Simulation summary

delafossite cuprous ferrite [R3̄m] by HSE -> calculated band gap 1.61 eV; vs observed: band gap = 1.15 eV (optical)
ZrTiCu [I4mm] by r²SCAN -> shear modulus 53 GPa, Young's modulus 138 GPa
V4 Zn1 [I4/mmm], (103) surface by r²SCAN -> surface energy 2.25 J/m2
barium metasilicate (BaSiO₃) [Pnma] by r2SCAN+rVV10 -> volume 15.7 Å³/atom
Hf2 N1 Sc1 [Cmmm] by r²SCAN -> shear modulus 59 GPa, Young's modulus 153 GPa
ordered CdTe₀.₂₅Se₀.₇₅ [Pmm2] by r2SCAN+rVV10 -> volume 29.9 Å³/atom
Be2 Mg1 Se3 [Cmc2₁] by r2SCAN+rVV10 -> calculated least direct gap 4.00 eV
popovite (Cu₅O₂(AsO₄)₂) by HSE -> volume 11.9 Å³/atom
Ca5Te4S [Immm] by diffusion Monte Carlo on cohesion (with LDA's fixed nodes, against r2SCAN) -> correction by diffusion Monte Carlo to the cohesive energy -0.07 eV per atom
V4O5F7 [P1] by a test of r2SCAN+U's magnetic order (no splitting calculated) (remark: not an altermagnet) -> mean altermagnetic splitting in HSE06 0.000 eV
Nb1 Ti2 Zn1 [F4̄3m] by r²SCAN -> shear modulus 27 GPa, Young's modulus 76 GPa
Ag3 La5 [I4/mcm] by r²SCAN -> volume 30.9 Å³/atom
chalcopyrite copper gallium telluride by r²SCAN -> volume 27.3 Å³/atom
Mn1 S4 Zn3 [P3m1], (112̄0) surface by r²SCAN -> ionization energy 6.05 eV
tetragonal SiS2 [I-42d] by r²SCAN -> bulk modulus 30 GPa
thallium hexachlorostannate (Tl₂SnCl₆) [Fm3̄m] by r2SCAN+rVV10 -> formation energy -1.31 eV/atom